With DFT (PBE), we obtain for wurtzite AlSb ((11-20)-plane biaxial strain: -2.4%) (remark: doubtful) an ε_∞ (isotropic average) of 11.59 and a directionally averaged long-wavelength refractive index of 3.404. Experiment gives unstrained AlSb (F-43m) a refractive index of 3.2 (298 K). Experiment gives unstrained AlSb (cubic, F-43m) an electronic permittivity of 10.2. Calculations on ordered ZnTe₀.₂₅Se₀.₇₅ [P-43m] (2 GPa) with DFT (PBE) (remark: doubtful) yield an ε_∞ (isotropic average) of 7.912 and a directionally averaged long-wavelength refractive index of 2.813. With DFT (PBEsol), we obtain for LiCl [P63mc] an ε_∞ (isotropic average) of 2.492. Measurements on LiCl (NaCl structure, Fm-3m) find an electronic permittivity of 2.75 (290 K). Calculations on cubic TiBaO₃ [Pm-3m] with DFT (PBEsol) yield an ε_∞ (isotropic average) of 6.788, a directionally averaged long-wavelength refractive index of 2.605 and a n_e − n_o of 0.000. Experimentally, it has a refractive index of 2.42 (cubic, paraelectric phase at the Curie point). Experimentally, TiBaO3 (P4mm) has a size of the birefringence of 0.064 (single crystal, at 600 nm). Experimentally, TiBaO3 (tetragonal perovskite, P4mm) has an electronic permittivity of 5.3 (single crystal, ellipsometry). Calculations on kalsilite AlKSiO₄ [P31c] ((0001)-plane biaxial strain: -1%) with DFT (PBEsol) yield an ε_∞ (isotropic average) of 2.497, a directionally averaged long-wavelength refractive index of 1.580 and a n_e − n_o of 0.000. Measurements on unstrained AlKSiO4 (kaliophilite) find a size of the birefringence of 0.005 (single crystal, at 589 nm). Measurements on unstrained AlKSiO4 (kalsilite, P63) find a refractive index of 1.542 (at 589 nm). With DFT (PBEsol), we obtain for ordered In₀.₅Sc₀.₅N [P3m1] (9 GPa) (remark: doubtful) an ε_∞ (isotropic average) of 7.724. With DFT (PBEsol), we obtain for chalcopyrite AlCuSe₂ ((001)-plane biaxial strain: -1.5%) (remark: doubtful) an ε_∞ (isotropic average) of 8.315 and a directionally averaged long-wavelength refractive index of 2.884. Measurements on unstrained AlCuSe2 (chalcopyrite, I-42d) find an electronic permittivity of 6.3 (from refractive index squared) and a refractive index of 2.6. With DFT (PBE), we obtain for ordered AlSb₀.₂₅As₀.₇₅ [P-43m] (remark: doubtful) an ε_∞ (isotropic average) of 10.66 and a directionally averaged long-wavelength refractive index of 3.266. With DFT (PBEsol), we obtain for ordered Ga₀.₅Al₀.₅P₀.₅As₀.₅ [Pmm2] (-2.4% strain applied along the [010] axis) (remark: doubtful) an ε_∞ (isotropic average) of 10.37 and a directionally averaged long-wavelength refractive index of 3.220. Calculations on the calcium magnesium antimonide CaMg₂Sb₂ [P-3m1] ((0001)-plane biaxial strain: +1.5%) with DFT (PBEsol) (remark: doubtful) yield an ε_∞ (isotropic average) of 10.83 and a directionally averaged long-wavelength refractive index of 3.291. With DFT (PBEsol), we obtain for altaite (PbTe) (+2.4% strain applied along the [001] axis) (remark: doubtful) an ε_∞ (isotropic average) of 30.13 and a directionally averaged long-wavelength refractive index of 5.489. In experiments on PbTe (Fm-3m), the electronic permittivity is 33.4 (5e+17 carriers per cm³, 300 K, p-type). In experiments on unstrained PbTe (Fm-3m), the refractive index is 5.64 (infrared). Calculations on Si with DFT (PBE) yield an ε_∞ (isotropic average) of 12.99, a directionally averaged long-wavelength refractive index of 3.605 and a n_e − n_o of 0.000. Measurements on it find an electronic permittivity of 12 (diamond) and a refractive index of 3.44 (bulk).